Simulation summary

We ran WC on Ir1 Si1 (space group P2$_1$3, cubic) (under uniaxial strain of +1% in the [001] direction, other dimensions fixed) and found that its theoretical bandgap energy is 0.00 eV.

When Ag3 Au8 Cu1 (space group C222, orthorhombic) is calculated with r²SCAN, the atomic volume is 19.7 Å³/atom.

We ran PBE on Al1 B1 P2 (space group Pm, monoclinic) (ε_[001] = +1%, uniaxial) and found that its theoretical lowest direct band-gap energy E$_{dir}$ is 0.593 eV.

We ran MACE-MPA-0+D3(BJ) (machine-learned potential) on ordered HfS$_{0.5}$Se$_{1.5}$ (space group P3m1, trigonal) (biaxially strained by -2% in the (0001) plane) (remark: without LO-TO splitting) and found that its maximum zone-center phonon frequency (no LO-TO splitting) is 318 cm⁻¹.

When In4Ga3AlN8 (space group Pm) is calculated with MACE-MPA-0 (machine-learned potential) (remark: without LO-TO splitting), the maximum zone-center phonon frequency (no LO-TO splitting) is 667 cm⁻¹.

When TiMo4 (space group R-3m) (at 6 GPa) is calculated with PBEsol, the a-axis lattice constant is 2.943 Å, the c lattice constant is 30.70 Å, the ρ$_{calc}$ is 9.342 g/cm^3, the average nearest-neighbor distance ⟨d$_{NN}$⟩ is 2.637 Å, the minimum first-shell coordination distance d$_{min}$ of Mo is 2.626 Å and the longest Mo bond length in the first coordination shell is 2.943 Å.

When ordered Mg$_{0.5}$Zn$_{0.5}$O (space group P3m1, trigonal) (ε_[0001] = +1%, uniaxial) is calculated with HSE06@PBE, the theoretical bandgap energy is 3.37 eV. As measured, Mg0.5Zn0.5O (alloy) has a band gap of 4.5 eV (film, metastable solid solution).

We ran PBE on a nanosheet of ordered InSe$_{0.5}$S$_{0.5}$ (remark: doubtful) and found that its valence band maximum below the vacuum level is 6.23 eV.

We ran r²SCAN on Ag2 Br6 Sn1 (space group Fm$\bar{3}$m, cubic) and found that its electron band mass is 0.48 m0.

We ran LDA on ordered RbBr$_{0.75}$Cl$_{0.25}$ (space group Im$\bar{3}$m, cubic) and found that its hole effective mass m$_h$* harmonically averaged over directions is 1.028 m0.

When ordered GaP$_{0.4}$As$_{0.6}$ (space group I$\bar{4}$m2, tetragonal) is calculated with LDA, the atomic volume is 21.1 Å³/atom.

We ran PBE on ordered Ge$_{0.75}$Si$_{0.25}$O$_2$ (space group P2/m, monoclinic) (ε_[001] = -1.6%, uniaxial) and found that its longest Ge bond length in the first coordination shell is 1.946 Å and its average Poisson strain is 0.478 %.

When La3YO6 (space group P3m1) (+1% biaxial strain in the (0001) plane, other dimensions held) is calculated with PBE, the average nearest-neighbor distance ⟨d$_{NN}$⟩ is 2.398 Å, the minimum first-shell coordination distance d$_{min}$ of La is 2.345 Å and the longest La bond length in the first coordination shell is 2.697 Å.

When CuPt-ordered InP$_{0.5}$As$_{0.5}$ is calculated with revPBE, the theoretical bandgap energy is 0.18 eV.

We ran GFN1-xTB (tight binding) on Al1 In2 P3 (space group P3m1, trigonal) and found that its atomic volume is 24.6 Å³/atom.

We ran HSE06 on AsSbSeTe2 (space group Cm) (remark: doubtful: the step to a band edge, which was taken from another method's bands, may not hold here) and found that its theoretical bandgap energy is 0.00 eV.

When TiSi (space group Cmmm) (+0.5% biaxial strain in the (010) plane) is calculated with optB86b-vdW, the atomic volume is 14.5 Å³/atom.

When CdMn3Se4 (space group P3m1) is calculated with MACE-MPA-0 (machine-learned potential), the C44 is 12.01 GPa, the Poisson's ratio ν$_H$ in the Hill approximation is 0.356, the aggregate compressional wave velocity V$_P$ is 3.660 km s⁻¹, the polycrystalline shear wave velocity is 1.730 km s⁻¹ and the θ$_D$ from elastic constants is 192.0 K.

When ordered Si$_{0.5}$Sn$_{0.5}$O$_2$ (space group Pmn2$_1$, orthorhombic) is calculated with SevenNet-0 (machine-learned potential), the atomic volume is 10.2 Å³/atom.

When Mo1 Nb1 Se2 Te2 (space group P$\bar{6}$m2, hexagonal) is calculated with PBE+D3(BJ), the ρ$_{calc}$ is 7.442 g/cm^3, the average nearest-neighbor distance ⟨d$_{NN}$⟩ is 2.667 Å, the a-axis lattice constant is 3.398 Å, the c lattice constant is 13.44 Å and the ⟨d$_{NN}$⟩ (Nb site, 6-fold coordination) is 2.779 Å.

When O2 Si1 (space group P6$_3$22, hexagonal) (biaxially strained by -0.75% in the (11$\bar{2}$0) plane) is calculated with HSE06@PBE, the theoretical lowest direct band-gap energy E$_{dir}$ is 7.314 eV. Experiment gives unstrained O2 Si1 (P42/mnm) an optical gap of 8.75 eV (single crystal, 290 K, optical absorption threshold).

When Hf3 Se4 Te2 (space group P$\bar{3}$m1, trigonal) is calculated with LAK (remark: doubtful: it includes the strain energy of another functional's geometry), the heat of formation is -1.22 eV atom⁻¹.

When AuZr2 (space group I4/mmm) is calculated with SevenNet-0 (machine-learned potential), the lowest zone-center optical phonon frequency (negative if imaginary) is 78.94 cm⁻¹.

We ran RPBE on Sr2ZrHfO6 (space group I4/m) (remark: doubtful: it includes the strain energy of another functional's geometry) and found that its heat of formation is -3.13 eV atom⁻¹.

When Co1 Ir1 Mo2 (space group P3m1, trigonal) is calculated with PBEsol, the atomic volume is 13.9 Å³/atom.

We ran MACE-MPA-0 (machine-learned potential) on a sheet of SnGeO2 (-1.2% uniaxial strain along a shortest lattice vector) and found that its strain energy is 0.393 meV/atom and its σ$_{2D}$ (uniaxial, tensile positive) is -0.334 N/m.

When ordered BTa$_{0.5}$Nb$_{0.5}$O$_4$ (space group I$\bar{4}$m2, tetragonal) (ε_[110] = +2%, uniaxial) is calculated with LDA (remark: doubtful: the result may have an error that comes from the set-up or the analysis), the electron band mass is 3.40 m0.

We ran PET-OMat-S (machine-learned potential) on Hf4Pt7Ge6 (space group Im-3m) (remark: without LO-TO splitting) and found that its maximum zone-center phonon frequency (no LO-TO splitting) is 228 cm⁻¹.

We ran vdW-DF-C09 on K2TaNbO6 (space group P4mm) (remark: doubtful) and found that its electron band mass is 0.39 m0.

When Mn1 Ni1 S1 Se1 (space group Pmc2$_1$, orthorhombic) (ε_[100] = -0.5%, uniaxial) is calculated with LDA, the net magnetic moment μ is 0.76 μ_B/atom.

We ran GW (G₀W₀@PBE) on wurtzite AlN (space group P6$_3$mc, hexagonal) and found that its theoretical lowest direct band-gap energy E$_{dir}$ is 5.771 eV. In experiments on AlN (P63mc), the band gap is 6.1 eV (wurtzite, 0 K).

When Al2 As3 Ga1 (space group P3m1, trigonal) is calculated with MACE-MPA-0 (machine-learned potential), the lowest zone-center optical phonon frequency (negative if imaginary) is 62.02 cm⁻¹.